rhombohedral lanthanum scandium indium oxide (LaScIn$_{2}$O$_{6}$) (R$\bar{3}$) (uniaxially strained by +1.6% along [11$\bar{2}$0]) was studied in GGA-PBEsol (remark: without LO-TO splitting), where its highest Γ-point phonon frequency equals 576 cm^-1.
Within PET-OMat-S (machine-learned potential), hexagonal intermetallic LaCaNi$_{4}$In$_{2}$ (P$\bar{6}$m2) is found to have a Voigt–Reuss–Hill shear modulus of 27.08 GPa, an E$_{VRH}$ of 70.81 GPa, a C11 of 132.8 GPa, a C12 of 75.03 GPa, a C13 of 27.52 GPa and a C33 of 72.73 GPa.
orthorhombic calcium trisulfide (Aea2) (using the SrS$_{3}$ cell parameters) was studied in HSE, where its lowest optical phonon frequency at Γ (imaginary shown as negative) equals -53.16 cm^-1.
rhombohedral ordered In$_{0.125}$Al$_{0.875}$As$_{0.625}$P$_{0.375}$ (R3m) was studied in GGA-PBEsol, where its hole conductivity effective mass (directional harmonic mean) equals 0.285 m_e.
orthorhombic cobalt(II) oxide (Cmc2$_{1}$) was studied in r²SCAN (remark: doubtful: it relaxed to a cell whose proportions differ from the given one's by over 8%), where its highest spin moment of any atom equals 2.398 μB. Experimentally, CoO (Fm-3m) has an ordered moment of 3.8 μB (for Co, bulk).
Within PET-MAD-S 1.6+D3(BJ) (machine-learned potential), cubic ordered CsSr$_{0.5}$Ca$_{0.5}$Cl$_{3}$ (Fm$\bar{3}$m) is found to have an enthalpy of formation of -2.70 eV per atom.
Within GGA-PBEsol, orthorhombic tin dioxide (Pnma) (using the TiO$_{2}$ cell parameters) (remark: without LO-TO splitting) is found to have a highest Γ-point phonon frequency of 817 cm^-1. Measurements on unstrained SnO2 (rutile, P42/mnm) find a highest zone-centre phonon of 779.5 cm⁻¹ (powder, 80 K, Raman spectroscopy).
rhombohedral PbMgC$_{2}$O$_{6}$ (R$\bar{3}$) (using the BaMgC$_{2}$O$_{6}$ cell parameters) was studied in HSE06+BSE, where its lowest direct exciton binding energy equals 1.734 eV, its lowest optically allowed excitonic transition energy equals 4.605 eV and its BSE refractive index at 589 nm equals 1.946.
Zr2NbMo3 (R-3m) was studied in r²SCAN, where its volume per atom equals 18.7 Å3/atom.
Within PET-OMat-S (machine-learned potential), rhombohedral LaScAsTe (R3m) is found to have a compression modulus of 63 GPa.
Within GGA-PBEsol, orthorhombic magnesium gallium silicide (Mg$_{2}$GaSi) (Amm2) (uniaxially strained by -2.25% along [100], zero transverse strain) is found to have a DOS within ~0.2 eV of E$_{F}$ of 0.225 states/eV per atom, an average band velocity magnitude at E$_{F}$ of 8.303 10⁵ m/s, a total energy per atom referenced to zero strain of 4.102 meV atom⁻¹ and a longitudinal stress in uniaxial tension (+) or compression (−) of -3.198 GPa.
Within GGA-PBEsol, Heusler ScPd$_{2}$Sn (Fm$\bar{3}$m) (uniaxially strained by +3% along [001]) is found to have a basal-plane resistivity due to electron-phonon scattering at room temperature of 56.21 μΩ·cm, a phonon-limited electrical resistivity ρ$_{c}$ at room temperature of 49.88 μΩ·cm, a λ$_{ep}$ of 0.772 and a 300 K electron mean free path of 3.249 nm. Experiment gives unstrained ScPd2Sn (Fm-3m) an electron–phonon coupling constant of 0.52 (polycrystal, by McMillan's formula, inverted McMillan formula from Tc and the Debye temperature). Experiment gives unstrained ScPd2Sn (Fm-3m) a resistivity of 86.38 μΩ cm (polycrystal, 300 K, ac van der Pauw four-probe).
delafossite silver aluminate (R$\bar{3}$m) ([0001]–[11$\bar{2}$0] shear strain: +3%) was studied in SG4, where its static k value equals 10.9.
Within SevenNet-0 (machine-learned potential), tetragonal intermetallic Sr$_{2}$CaAu (P4mm) is found to have an enthalpy of formation of -0.40 eV per atom.
cubic nickel aluminum germanide (NiAlGe) (F$\bar{4}$3m) (uniaxially strained by +2.4% along [110], zero transverse strain) was studied in HSEsol (remark: without LO-TO splitting), where its highest Γ-point phonon frequency equals 292 cm^-1.
Within vdW-DF3-opt1, BiSbSe2Te (Cm) is found to have a volume per atom of 29.2 Å3/atom.
Within HSE, HfZr2Co3Zn3In3 (Imm2) (+1% biaxial strain in the (001) plane) (remark: doubtful: the gap is so narrow that the bands may be crossed or inverted) is found to have a computed band gap of 0.12 eV.
MgO (Fm-3m) was studied in GGA-PBEsol, where its volume per atom equals 9.3 Å3/atom. In the lab, it shows a volume of 9.34 Å³/atom (diffraction).
Within revPBE0, triclinic Na$_{2}$La$_{4}$Ta$_{2}$S$_{11}$O (P1) (under 4.5 GPa) is found to have a computed direct gap E$_{g}$,dir of 3.046 eV.
trigonal cesium potassium titanium fluoride (CsKTiF$_{6}$) (P312) was studied in r²SCAN, where its enthalpy of formation equals -3.50 eV per atom.
SnSiS4 (I-4) was studied in GGA-PBEsol (remark: doubtful), where its lattice thermal conductivity κ$_{L}$ along c at room temperature equals 4.431 W m⁻¹ K⁻¹.
rhombohedral ordered Sn$_{0.4}$Si$_{0.4}$Ge$_{0.2}$ (R3m) (uniaxially strained by -2.4% along [0001]) was studied in PET-OMat-S (machine-learned potential), where its total energy per atom referenced to zero strain equals 5.036 meV atom⁻¹ and its longitudinal stress in uniaxial tension (+) or compression (−) equals -2.495 GPa.
Within HSE, rhombohedral Pb$_{4}$SnSTe$_{4}$ (R$\bar{3}$m) ((10$\bar{1}$0) biaxial strain, ε = +1%) is found to have a volume per atom of 32.7 Å3/atom.
Within r²SCAN, InAl3P2Sb2 (Cm) is found to have a volume per atom of 25.9 Å3/atom.
Within LDA (VWN), C40 VSi2 (P6222) (+0.75% shear strain between [11-20] and [1-100]) is found to have a DOS within ~0.2 eV of E$_{F}$ of 0.583 states/eV per atom.
Within AM05, AuGe (P63/mmc) is found to have a DOS within ~0.2 eV of E$_{F}$ of 0.327 states/eV per atom, an average band velocity magnitude at E$_{F}$ of 10.76 10⁵ m/s, an unscreened plasma energy averaged over polarisation directions of 7.469 eV, an in-plane Drude plasma frequency of 7.629 eV, a Drude ħω_p (c-axis component) of 7.138 eV and a mean ρ$_{0}$ × λ over crystal directions of 9.928 10⁻¹⁶ Ω m².
monoclinic Ca$_{3}$S$_{2}$BrCl (Cm) was studied in HSE, where its effective mass of electrons equals 0.59 m_e.
Within GGA-PBEsol, tetragonal ordered Hf$_{0.5}$Ti$_{0.5}$SiO$_{4}$ (I$\bar{4}$m2) is found to have a computed band gap of 2.66 eV.
Within r²SCAN+rVV10+SOC, Pb3ZnSTe3 (Amm2) is found to have a computed band gap of 0.42 eV.
hexagonal intermetallic Ba$_{2}$CuAu (P6$_{3}$/mmc) was studied in LDA, where its volume per atom equals 34.4 Å3/atom.
Within r²SCAN, InPO4 (F-43m) (remark: doubtful) is found to have a hole conductivity effective mass (directional harmonic mean) of 4.088 m_e.
tetragonal intermetallic Pt$_{8}$Cu (I4/mmm) was studied in r²SCAN, where its unit cell dimension a equals 8.289 Å, its cell parameter along the c axis equals 3.907 Å, its calculated density equals 20.09 g/cc and its mean distance to the closest neighbouring atom equals 2.714 Å.